First-principles data

When SnWO5 (I4mm) (at 3 GPa) is calculated with PBEsol, the volume is 18.2 Å³/atom.
We ran BLYP on rock-salt ScS (Fm-3m) (+1.5% biaxial strain in the (110) plane) and found that its volume is 19.1 Å³/atom. Experimentally, unstrained ScS (Fm-3m) has a volume of 17.23 Å³/atom (diffraction).
We ran PBEsol on lonsdaleite-type Sn and found that its volume is 34.8 Å³/atom. When Sn (I41/amd) is measured, the volume is 27.05 Å³/atom (diffraction).
We ran PBE on Mg4Zn3O7 (R3m) (at 8 GPa) and found that its volume is 9.4 Å³/atom.
When tetragonal WSi2 (-2.25% uniaxial strain along [100]) is calculated with rSCAN, the volume is 13.2 Å³/atom. Measurements on unstrained WSi2 (I4/mmm) find a volume of 13.48 Å³/atom (diffraction).
We ran MACE-MPA-0 (machine-learned potential) on monoclinic AlNbO4 (C2/m) (-2.4% uniaxial strain along [100]) and found that its volume is 12.2 Å³/atom.
When Hf3ZrO8 (Amm2) (+0.5% uniaxial strain along [001]) is calculated with PET-OMAD-S (machine-learned potential), the volume is 11.0 Å³/atom.
When HgZnSeTe (P3m1) is calculated with MACE-MPA-0 (machine-learned potential), the volume is 30.2 Å³/atom.
When K4AgAlSn2 (C2/m) is calculated with revPBE, the volume is 37.5 Å³/atom.
When Sn2CSi2 (R3m) is calculated with PW91, the volume is 22.4 Å³/atom.
When ScPb2TaO6 (P4/mmm) (started as P4/mmm) is calculated with r2SCAN, the volume is 13.5 Å³/atom.
When Sr2PdO3 (Immm) (+1.5% biaxial strain in the (100) plane) is calculated with r2SCAN, the volume is 15.5 Å³/atom. When unstrained Sr2PdO3 (Immm) is measured, the volume is 15.10 Å³/atom (diffraction).
When CoAl2 (P-3m1) (at 4 GPa) is calculated with PBEsol, the volume is 12.9 Å³/atom.
We ran rev-vdW-DF2 on SiPI (P3m1) and found that its volume is 24.0 Å³/atom.
We ran r2SCAN on BaK2S2 (P-3m1) and found that its volume is 32.7 Å³/atom.
We ran PBE on DyCo2Ni (R-3m) and found that its volume is 14.3 Å³/atom.
When AsPSeTe2 (R3m) is calculated with r2SCAN+rVV10, the volume is 25.5 Å³/atom.
When TiSi3C4 (P3m1) is calculated with PBEsol, the volume is 11.0 Å³/atom.
We ran rev-vdW-DF2 on B2NAs (P-6m2) and found that its volume is 13.4 Å³/atom.
When Li2FeZrF8 (I-4) is calculated with PBE+U, the volume is 11.1 Å³/atom.
When HfTa2C3 (P-3m1) (-3.6% biaxial strain in the (0001) plane) is calculated with PBE, the volume is 11.1 Å³/atom.
We ran PBE on NiCu7 (Cmmm) and found that its volume is 11.7 Å³/atom.
We ran r2SCAN on Pd8Ge3Si (Pmm2) (at 8 GPa) and found that its volume is 14.2 Å³/atom.
We ran LDA on AlB3N4 (Pmm2) (at 1 GPa) and found that its volume is 9.7 Å³/atom.
When NbWCo6 (P-6m2) (spins ferromagnetic) is calculated with PBE, the volume is 11.7 Å³/atom.
We ran PET-OMat-S+D3(BJ) (machine-learned potential) on Mo4Se5Te3 (P3m1) and found that its volume is 21.3 Å³/atom.
When GaAlN2 (Cm) is calculated with SevenNet-0 (machine-learned potential), the volume is 11.2 Å³/atom.
When Sn3Pb2Si (Cm) is calculated with PBEsol, the volume is 33.7 Å³/atom.
When Sr3MgPtO6 (R-3c) (-0.8% uniaxial strain along [1-100]) is calculated with LDA, the volume is 12.9 Å³/atom. In experiments on unstrained Sr3MgPtO6 (R-3c), the volume is 13.56 Å³/atom (293 K, diffraction).
We ran PBE on NiAgSn2Al2 (P-6m2) and found that its volume is 20.0 Å³/atom.
When BAl3Sb4 (Amm2) is calculated with PBEsol, the volume is 26.3 Å³/atom.
When LuIn2Ga (P4/mmm) is calculated with PBE+D3(BJ), the volume is 21.5 Å³/atom.